DFT results

Ni3In (space group I4/mmm) by r²SCAN → DOS near EF (about ±0.2 eV) 1.351 states/eV per atom, mean carrier speed at the Fermi energy 1.886 10⁵ m/s, modulus of rigidity (Hill average) 54.18 GPa, Hill-averaged Young's modulus 147.3 GPa, elastic constant C11 227.4 GPa, elastic constant C12 132.0 GPa
RuPdCo (space group P3m1) by r²SCAN → DOS near EF (about ±0.2 eV) 0.880 states/eV per atom, spin polarisation in the vicinity of the Fermi level -30.37 %, max. atomic spin moment ms 2.166 μB
TiC (space group P-6m2) by r²SCAN → DOS near EF (about ±0.2 eV) 0.167 states/eV per atom
CoIr4Zn (space group P4/mmm) by r²SCAN → DOS near EF (about ±0.2 eV) 0.900 states/eV per atom, spin polarisation in the vicinity of the Fermi level -0.23 %, max. atomic spin moment ms 1.890 μB, orbital magnetic moment μL of the most magnetic species 0.091 μB
Ru4Rh3Co (space group Pm) by BEEF-vdW → DOS near EF (about ±0.2 eV) 1.119 states/eV per atom, spin polarisation in the vicinity of the Fermi level 5.62 %, max. atomic spin moment ms 1.527 μB
Pd6InSb (space group P4/mmm) by WC → DOS near EF (about ±0.2 eV) 0.321 states/eV per atom
BaBi2 (space group Cmcm) by BEEF-vdW → DOS near EF (about ±0.2 eV) 0.352 states/eV per atom, E − E(P21/m) 22.01 meV atom⁻¹
L21 MnCo2Ge, (111) biaxial strain, ε = -1% by rVV10 → DOS near EF (about ±0.2 eV) 0.313 states/eV per atom, mean carrier speed at the Fermi energy 5.111 10⁵ m/s, spin polarisation in the vicinity of the Fermi level 98.97 %, max. atomic spin moment ms 2.935 μB [observed: unstrained MnCo2Ge (Fm-3m): ordered moment = 3.25 μB (for Mn, XMCD)]
HfWTi2Si4 (space group Pmm2), at p = 12 GPa by PBEsol → DOS near EF (about ±0.2 eV) 0.432 states/eV per atom
orthorhombic PdSn by rSCAN → DOS near EF (about ±0.2 eV) 0.233 states/eV per atom
NbMoAl6 (space group P4/mmm), -4.5% uniaxial strain along [001] by WC → DOS near EF (about ±0.2 eV) 0.489 states/eV per atom
LaZn2In (space group Cmcm) by r²SCAN → DOS near EF (about ±0.2 eV) 0.334 states/eV per atom
TaZnCd2In3 (space group C2/m) by optB86b-vdW → DOS near EF (about ±0.2 eV) 0.277 states/eV per atom
NbNiCo2 (space group P4/mmm) by SOGGA11 → DOS near EF (about ±0.2 eV) 0.772 states/eV per atom, mean carrier speed at the Fermi energy 2.255 10⁵ m/s, spin polarisation in the vicinity of the Fermi level -36.27 %, max. atomic spin moment ms 0.336 μB, MAE (positive for easy axis) -0.004 meV atom⁻¹, MCA energy density (+ easy axis, − easy plane) -0.059 MJ/m³
Sr2IrO4 (space group I4/mmm) by PBEsol → DOS near EF (about ±0.2 eV) 0.506 states/eV per atom
VTe2 (space group P-6m2), spin-unpolarized by r²SCAN+rVV10 → DOS near EF (about ±0.2 eV) 1.148 states/eV per atom, ΔE with respect to the FM-initialized state 214.9 meV per V atom
Mg3Y3Au2Cu (space group P-62m), +2.4% biaxial strain in the (11-20) plane by PBEsol → DOS near EF (about ±0.2 eV) 0.790 states/eV per atom, E_strain 7.352 meV atom⁻¹, mean in-plane normal stress in the tension-positive convention 2.238 GPa
Sn2NbSe3Te3 (space group P3m1) by r²SCAN+rVV10 → DOS near EF (about ±0.2 eV) 0.464 states/eV per atom
Sc3CoGa3Ge2 (space group P-62m), -0.75% uniaxial strain along [1-100] by HSE06 → DOS near EF (about ±0.2 eV) 0.205 states/eV per atom, E_strain 0.524 meV atom⁻¹, uniaxial normal stress (compression negative) -1.300 GPa
Y2RuZnC (space group P4/mmm), (100) biaxial strain, ε = +1% by optPBE-vdW → DOS near EF (about ±0.2 eV) 0.336 states/eV per atom, E_strain 3.645 meV atom⁻¹, mean in-plane normal stress in the tension-positive convention 3.018 GPa
AgCo4 (space group I4/m) by r²SCAN → DOS near EF (about ±0.2 eV) 0.783 states/eV per atom, spin polarisation in the vicinity of the Fermi level -68.70 %, max. atomic spin moment ms 1.888 μB
NiAs-type AlAs, uniaxial strain ∥ [0001]: +2% by r²SCAN → DOS near EF (about ±0.2 eV) 0.194 states/eV per atom, mean carrier speed at the Fermi energy 6.219 10⁵ m/s, uniaxial normal stress (compression negative) 2.221 GPa
Ga3SbAs4 (space group P3m1), at the lattice parameters of Ga3AlAs4 by LDA → DOS near EF (about ±0.2 eV) 0.341 states/eV per atom
In2BiSe (space group P4/mmm) by r²SCAN+SOC → DOS near EF (about ±0.2 eV) 0.368 states/eV per atom, mean carrier speed at the Fermi energy 8.528 10⁵ m/s